- GaSbOS2 (P4/nmm, tetragonal): HSE06+D3(BJ) computed E_gap 0.0 eV
- Ni4BC (P4/mmm, tetragonal): HSE06 computed E_gap 0.0 eV
- HgBr2 (Cmc2_1, orthorhombic): HSE06+D3(BJ) computed E_gap 3.4 eV; vs measured: band gap 3.6 eV (diffuse reflectance)
- Mg2Hg2SeTe3 (P3m1), on the lattice of Cd2Hg2SeTe3: PBEsol computed E_gap 0.0 eV
- Ba2VO4 (I4/mmm, tetragonal), biaxially strained by +1% in the (100) plane: PBEsol+SOC computed E_gap 0.0 eV
- CsYS2 (R-3m): DD-PBE0 computed E_gap 3.6 eV
- VW3 (P4/mmm, tetragonal): HSE12 computed E_gap 0.0 eV
- Pt2CuB (P-3m1, trigonal), in the Pt2AgB lattice: PBEsol computed E_gap 0.0 eV
- TiAuIn (F-43m, cubic): MS0 computed E_gap 0.5 eV
- Ba2AuAs (R-3m, rhombohedral), in the Ba2AuP lattice: PBEsol computed E_gap 0.4 eV
- zinc blende InN, ε_[111] = +2.4%, uniaxial: HSE06 computed E_gap 0.4 eV; vs measured: unstrained InN (zincblende, F-43m): band gap 0.61 eV (direct)
- GeHfO3 (P2_1/m, monoclinic): TPSSh computed E_gap 3.3 eV
- Hg6SSe2Te3 (Pm, monoclinic): HSE06 computed E_gap 0.0 eV
- TiZnAl (Immm, orthorhombic): PBEsol computed E_gap 0.0 eV
- Ba2LaAuO6 (Fm-3m, cubic): HISS computed E_gap 4.3 eV
- HfNb2Ti3N6 (P312, trigonal): LDA computed E_gap 0.0 eV
- Mg2ZnO3 (I4/mmm), at 8 GPa: HSE06 computed E_gap 4.6 eV
- SrMgZnGa2 (I-4m2, tetragonal), +1.5% (110) biaxial strain, out-of-plane dimension fixed: HSE06 computed E_gap 0.0 eV
- Au4Ag2ZnCd (I4/mmm, tetragonal), +3% [110] uniaxial strain, lateral dimensions fixed: LDA (VWN) computed E_gap 0.0 eV
- SrMg2AsP (P3m1, trigonal), superlattice with a 1 + 1 repeat: GLLB-SC computed E_gap 2.8 eV
- BaHfP2O8 (C2/m), -1.5% uniaxial strain along [001]: optB88-vdW computed E_gap 5.1 eV
- alpha-Bi2Te3, ε_[1-100] = -2.4%, uniaxial: HLE16 computed E_gap 1.0 eV; vs measured: unstrained Bi2Te3 (tetradymite-type, R-3m): band gap 0.13 eV (300 K)
- LaZnAsO (R-3m, rhombohedral): CAM-B3LYP computed E_gap 4.1 eV; vs measured: LaZnAsO (tetragonal ZrCuSiAs-type, P4/nmm): band gap 1.5 eV (quoted from earlier work)
- CaZnP (C2/m, monoclinic), ε_[010] = +1%, uniaxial: PBEsol computed E_gap 0.7 eV
- TiRhCoZn (F-43m), at 20 GPa: r2SCAN+rVV10 computed E_gap 0.0 eV
- Mo2W5 (R-3m, rhombohedral), in the Ta2W5 lattice: r²SCAN computed E_gap 0.0 eV
- Zr2VMo2 (R-3m, rhombohedral), in the Ti2VMo2 lattice: HSE06 computed E_gap 0.0 eV
- GaAsSe3Te (P1, triclinic): HSE06 computed E_gap 1.6 eV
- Mg6NPSb2 (Fm-3m, cubic), in the Mg6NPBi2 lattice: HSE06 computed E_gap 1.2 eV
- BeSiB (F-43m, cubic): vdW-DF2 computed E_gap 0.0 eV
- B2 RuAl, ε_[001] = -3.6%, uniaxial: PBEsol+DMFT computed E_gap 0.0 eV; vs measured: unstrained RuAl (Pm-3m): band gap 0 eV (metallic, no gap)
- MgAg2GeTe4 (I-42m, tetragonal): evGW@r2SCAN computed E_gap 1.0 eV